| formula | space group | system | theory | computed E_gap [eV] | expt. |
|---|---|---|---|---|---|
| Rb2CaH4 | #139 | -3% biaxial strain in the (110) plane | HSE06@PBE | 4.5 | - |
| GeSi3 | #8 | +1% uniaxial strain along [001] | vdW-DF-cx | 0.3 | - |
| TaZrGe2 | #65 | at 5 GPa | PBEsol | 0.0 | - |
| Zn4Ta2O9 | P-3c1 | +3% biaxial strain in the (10-10) plane | HSE06@PBE | 5.1 | - |
| Al3InP4 | #215 | +1% uniaxial strain along [001] | B3LYP | 3.0 | - |
| Li2SrSnS4 | #121 | +2.4% uniaxial strain along [100] | GW (G0W0@PBE) | 3.9 | unstrained Li2SrSnS4 (I-42m): band gap 3.1 eV (powder, optical absorption edge) |
| InGaN2 | #156 | - | GW (G0W0@PBE) | 0.9 | In0.5Ga0.5N (alloy, wurtzite, P63mc): band gap 1.75 eV (film, 295 K, optical absorption) |
| Al2PSb | P-4m2 | - | LDA | 0.6 | - |